First-principles data

Formula & Space group & Case & Method & Remark & Result & experiment \\
\hline
CuP$_{2}$U & P4/nmm & - & DFT (LDA) & - & density of states within about 0.2 eV of the Fermi level 1.564 states/eV per atom; spin polarisation near the Fermi level 69.10 %; largest spin moment on one atom 1.566 μB & - \\
CdGa$_{2}$O$_{6}$Si & P-6m2 & - & r2SCAN+D4 & - & density of states within about 0.2 eV of the Fermi level 0.060 states/eV per atom & - \\
L11 PtCu & R-3m & +1.6% biaxial strain in the (10-10) plane, other dimensions held & OFR2 & - & density of states within about 0.2 eV of the Fermi level 0.440 states/eV per atom; mean Fermi velocity 7.239 10⁵ m/s; energy relative to the unstrained cell 9.554 meV/atom; mean in-plane stress, positive in tension 7.314 GPa & - \\
Ga$_{3}$HgIr$_{4}$ & P4/mmm & - & DFT-PBEsol & - & density of states within about 0.2 eV of the Fermi level 0.409 states/eV per atom & - \\
PuIr3B2 & P6/mmm & +2.4% biaxial strain in the (0001) plane & MGGAC & - & density of states within about 0.2 eV of the Fermi level 0.299 states/eV per atom; spin polarisation near the Fermi level 55.96 %; largest spin moment on one atom 5.337 μB & - \\
Al$_{2}$C$_{2}$NbZr$_{3}$ & P3m1 & +1% biaxial strain in the (0001) plane & BEEF-vdW & - & density of states within about 0.2 eV of the Fermi level 0.389 states/eV per atom; energy relative to the unstrained cell 2.600 meV/atom; mean in-plane stress, positive in tension 2.550 GPa & - \\
UGe$_{2}$ (uranium digermanide) & Cmmm & - & WC & - & density of states within about 0.2 eV of the Fermi level 1.617 states/eV per atom; spin polarisation near the Fermi level 53.87 %; largest spin moment on one atom 1.416 μB & ordered moment = 1.5 μB (orthorhombic, single crystal, for U) \\
epsilon-titanium monoxide & - & - & GFN1-xTB (tight binding) & - & density of states within about 0.2 eV of the Fermi level 0.828 states/eV per atom; shear modulus (Hill average) 64.56 GPa; Young's modulus (Hill average) 171.5 GPa; elastic constant C11 273.6 GPa; elastic constant C12 148.8 GPa; elastic constant C13 84.45 GPa & - \\
NiTa$_{3}$W$_{2}$ & Cm & on the lattice of W2Mo3Ni & DFT-r2SCAN & - & density of states within about 0.2 eV of the Fermi level 0.791 states/eV per atom & - \\
hexagonal tantalum disilicide & - & -1% uniaxial strain along [11-20] & AM05 & - & density of states within about 0.2 eV of the Fermi level 0.374 states/eV per atom; energy relative to the unstrained cell 1.750 meV/atom; uniaxial stress, positive in tension -3.840 GPa & - \\
CSi$_{5}$Sn$_{4}$ & R3m & at 6 GPa & SCAN+rVV10 & - & density of states within about 0.2 eV of the Fermi level 0.068 states/eV per atom & - \\
Ag$_{4}$In$_{3}$ & I4/mmm & at 5 GPa & DFT (LDA) & doubtful & density of states within about 0.2 eV of the Fermi level 0.258 states/eV per atom & - \\
Ga$_{2}$Rh$_{2}$Sn & P-3m1 & - & DFT-r2SCAN & - & density of states within about 0.2 eV of the Fermi level 0.470 states/eV per atom; shear modulus (Hill average) 43.99 GPa; Young's modulus (Hill average) 119.6 GPa; elastic constant C11 209.1 GPa; elastic constant C12 92.22 GPa; elastic constant C13 107.4 GPa & - \\
PdAu & R-3m & - & WC & - & density of states within about 0.2 eV of the Fermi level 0.726 states/eV per atom; mean Fermi velocity 4.751 10⁵ m/s & - \\
FePd$_{3}$Pt$_{4}$ & P4/mmm & on the lattice of Mn3FePt4 & HISS & - & density of states within about 0.2 eV of the Fermi level 0.447 states/eV per atom; spin polarisation near the Fermi level -59.08 %; largest spin moment on one atom 3.720 μB & - \\
Fe3Al & Fm-3m & +1.5% uniaxial strain along [110], other dimensions held & DFT-HSE06 & - & density of states within about 0.2 eV of the Fermi level 0.374 states/eV per atom; spin polarisation near the Fermi level -36.70 %; largest spin moment on one atom 2.919 μB & unstrained Fe3Al (D03, Fm-3m): ordered moment = 1.46 μB (for Fe, Fe1 site) \\